Simulation summary

With DFT-HSE06, we obtain for Zn6TeS4Se (space group Cm, #8) a calculated smallest valence-to-conduction band gap at the same k-point of 2.868 eV.
With DFT-PBEsol, we obtain for YSeF (space group P4/nmm) an average electron effective mass of 0.66 mₑ.
Calculations on ordered CdS0.25Te0.75 (space group I-42m, #121) with DFT-PBEsol yield a K_0 of 45 GPa.
Calculations on CsRbSi2H4 (space group P1, #1) with DFT-HSE06 (remark: doubtful: it includes the strain energy of another functional's geometry) yield an energy relative to the composition-weighted average of RbSiH2 and CsSiH2 in their C2 forms of 2.450 meV atom⁻¹.
With DFT-HSE06, we obtain for LiNbO3-type zinc tin trioxide (+2.25% uniaxial strain along [0001]) a calculated smallest valence-to-conduction band gap at the same k-point of 3.007 eV. When unstrained ZnSnO3 (R3c) is measured, the band gap is 3.4 eV.
Calculations on NaAuF6 (space group R-3, #148) with DFT-r2SCAN yield a formation energy per atom of -1.60 eV atom⁻¹.
With DFT-PBEsol, we obtain for Sr3ZnIn2 (space group P4/mmm, #123) a volume per atom of 30.7 Å³/atom.
With r²SCAN+SOC, we obtain for Rh3Ag2Sb (space group P-3m1) (+2.4% biaxial strain in the (0001) plane, other dimensions held) a near-Fermi-level density of states (DOS, window half-width ≈ 0.2 eV) of 0.871 states/eV per atom, a strain energy E_s of 21.20 meV atom⁻¹ and a ⟨σ_∥⟩ (tension positive) of 8.356 GPa.
Calculations on Ba2SrCl6 (space group P-62m, #189) (+4.5% shear strain between [1-100] and [0001]) with DFT-r2SCAN yield a ⟨d_NN⟩ of 3.089 Å, a min. Sr–1NN distance of 2.960 Å and a largest Sr–ligand distance in the first coordination shell of 3.271 Å.
With DFT-r2SCAN, we obtain for aluminium antimonide (space group P4_2/mnm, #136) (-0.5% uniaxial strain along [110]) a volume per atom of 31.0 Å³/atom. When unstrained AlSb (F-43m) is measured, the volume is 28.86 Å³/atom (diffraction).
Calculations on Mg2Cd3Se2S3 (space group Cm) with DFT-HSE06 (remark: doubtful: it includes the strain energy of another functional's geometry) yield an energy relative to the composition-weighted average of Mg2Cd3Se5 and Mg2Cd3S5 in their Cm forms of 3.500 meV atom⁻¹.
Calculations on MgCd2ZnS4 (space group Pm, #6) with DFT-HSE06 yield a calculated smallest valence-to-conduction band gap at the same k-point of 2.826 eV.